Calculated properties

Task: estimate the HSE06+D3(BJ) result for Al3Se2S (P3m1).
Answer: V/N 22.7 A^3/atom

Task: estimate the r2SCAN meta-GGA result for ZrTi2V6 (C2/m) (at 10 GPa).
Answer: V/N 14.2 A^3/atom

Task: estimate the GFN1-xTB (tight binding) result for zinc-blende gallium nitride (F-43m) (-2.4% [110] uniaxial strain).
Answer: V/N 12.8 A^3/atom
Experiment gives unstrained GaN (P63mc) a volume of 11.52 Å³/atom (diffraction).

Task: estimate the SOGGA result for HfZr2CoNi2Al3 (Amm2).
Answer: V/N 15.3 A^3/atom